Calculated properties

With B3LYP, we obtain for AgTe (Pnma) (remark: it relaxed far from the starting structure) a V/N of 33.1 Å^3/atom. In the lab, it shows a volume of 25.74 Å³/atom (diffraction). Calculations on celestine (SrSO4) (Pnma) with DFT-PBEsol yield a calculated band gap E$_{g}$ of 6.08 eV. Calculations on baryte (barium sulfate) with optB88-vdW yield a modulus of elasticity in shear (isotropic) of 20.7 GPa, an E$_{iso}$ of 55.5 GPa, a Poisson's ratio of a randomly oriented polycrystal of 0.345, an elastic constant C$_{11}$ of 97.2 GPa, an elastic constant C$_{12}$ of 54.4 GPa and an elastic constant C$_{13}$ of 35.2 GPa. Experiment gives it a shear modulus of 23.8 GPa (barite, isotropic polycrystalline average), a Young's modulus of 57.8 GPa (barite, polycrystal, natural massive barite) and a Poisson's ratio of 0.318 (295 K, Voigt-Reuss-Hill average of measured elastic constants). Calculations on antifluorite magnesium germanide with DFT-r2SCAN yield an ε$_{s}$ of 19.1. In experiments on Mg2Ge (Fm-3m), the static permittivity is 21.7. With PBE+D3, we obtain for matlockite-type lead fluorobromide a V/N of 22.3 Å^3/atom. Experimentally, it has a volume of 22.10 Å³/atom (diffraction). Calculations on chalcopyrite LiGaTe2 (I-42d) with optB88-vdW yield a V/N of 30.3 Å^3/atom. With HSEsol, we obtain for BSb (F-43m) an E$_{form}$ of 0.29 eV per atom. Calculations on hexagonal yttrium disilicide with rVV10 yield a V/N of 19.5 Å^3/atom. In the lab, it shows a volume of 17.53 Å³/atom (diffraction). With r2SCAN+D4, we obtain for argutite (germanium dioxide) an E$_{form}$ of -1.88 eV per atom. When it is measured, the formation enthalpy is -580.1 kJ/mol (298.15 K). With PBEsol-1/2, we obtain for iridium disulfide (Pnma) (on the r2SCAN structure) a calculated minimum direct band gap of 0.74 eV. Experiment gives it an optical gap of 0.9 eV (298 K). Calculations on alpha-Cd3P2 (P42/nmc) with RPBE yield a V/N of 25.4 Å^3/atom. When Cd3P2 (Pn-3m) is measured, the volume is 22.25 Å³/atom (diffraction). Calculations on Li$_{2}$SO$_{4}$·H$_{2}$O (P2$_{1}$) (on the r2SCAN structure) with an optimally tuned hybrid yield a calculated minimum direct band gap of 10.26 eV.